{"compound": "AuCoSe2", "space_group": "P63/mmc", "method": "HSE", "volume per atom [A^3/atom]": 20}
{"compound": "TiFeCoAl", "space_group": "F-43m", "method": "PET-OMAD-S (machine-learned potential)", "volume per atom [A^3/atom]": 12}
{"compound": "wurtzite AlAs", "space_group": "P63mc", "method": "GFN1-xTB (tight binding)", "volume per atom [A^3/atom]": 22, "experiment": "AlAs (F-43m): volume = 22.67 Å³/atom (diffraction)"}
{"compound": "BaMgSbF", "space_group": "P4/nmm", "method": "GGA-PBEsol", "volume per atom [A^3/atom]": 25}
{"compound": "ordered Hg0.75Zn0.25Se", "space_group": "R3m", "system": "(11-20)-plane biaxial strain: +2%", "method": "r2SCAN+D4", "volume per atom [A^3/atom]": 28}
{"compound": "NbRu2Cu", "space_group": "P4/mmm", "method": "HSE", "volume per atom [A^3/atom]": 14}
{"compound": "ZrNbGaC", "space_group": "P-6m2", "method": "r2SCAN-L", "volume per atom [A^3/atom]": 16}
{"compound": "Mn3Co5RuBi3", "space_group": "Imm2", "method": "r²SCAN", "volume per atom [A^3/atom]": 15}
{"compound": "Cu4TiS4", "space_group": "I-42m", "method": "PET-OMat-S (machine-learned potential)", "volume per atom [A^3/atom]": 17}
{"compound": "antiperovskite Mn3CuN", "space_group": "Pm-3m", "method": "r2SCAN+rVV10", "remark": "not the ground state", "volume per atom [A^3/atom]": 12}
{"compound": "Ti2W2Co2CuPt", "space_group": "Fmmm", "method": "HSE", "volume per atom [A^3/atom]": 14}
{"compound": "AgCu8", "space_group": "I4/mmm", "method": "BEEF-vdW", "volume per atom [A^3/atom]": 13}
{"compound": "Cd3HgSTe3", "space_group": "P3m1", "system": "-1% uniaxial strain along [11-20]", "method": "r²SCAN", "volume per atom [A^3/atom]": 33}
{"compound": "Be2SnPbP4", "space_group": "I-4", "method": "GGA-PBEsol", "volume per atom [A^3/atom]": 20}
{"compound": "HfSc3Ga4Sb4", "space_group": "I4mm", "method": "HSE", "volume per atom [A^3/atom]": 22}
{"compound": "MgCd4S2Se3", "space_group": "Imm2", "system": "(001)-plane biaxial strain: -1.5%", "method": "PET-OMat-S (machine-learned potential)", "volume per atom [A^3/atom]": 27}